Computed values

formula	symmetry	experiment	theory	volume [Å3/atom]
Hf$_2$Au	No. 139	volume = 20.19 Å³/atom (diffraction)	optB88-vdW	20.4
MgCr2O4	Fd-3m	volume = 10.32 Å³/atom (293 K, diffraction)	AM05	10.2
cooperite (platinum(II) sulfide)	-	volume = 18.36 Å³/atom (diffraction)	PBE0	18.6
Mn$_3$Al$_2$Si$_3$O$_{12}$ garnet	-	volume = 9.79 Å³/atom (261 K, diffraction)	DFT-PBEsol	9.8
Tl2Ba2CaCu2O8	I4/mmm	volume = 14.52 Å³/atom (diffraction)	r2SCANh	14.8
potassium triniobate	No. 63	volume = 14.91 Å³/atom (diffraction)	PBE0	15.2
anglesite (lead sulfate)	-	-	r2SCANh	13.3
LuNiC$_2$	No. 38	-	DFT-PBEsol	11.2
La2Zr2O7	Fd-3m	volume = 14.35 Å³/atom (diffraction)	revPBE	14.8
SrBi2O6	P-31m	volume = 15.77 Å³/atom (diffraction)	revTPSS	16.4
pyrochlore yttrium dititanate	-	volume = 11.70 Å³/atom (293 K, diffraction)	DFT-PBEsol	11.5
ThCr2Si2-type BaPd$_2$As$_2$	-	-	r2SCAN+rVV10	20.9
layered perovskite distrontium ruthenate	No. 139	volume = 13.63 Å³/atom (295 K, diffraction)	B3LYP	14.1
spinel CdFe2O4	Fd-3m	-	rev-vdW-DF2	11.8
zinc-blende beryllium sulfide	No. 216	-	RPBE	14.9
ZnIn2Te4	I-4	-	optB88-vdW	34.4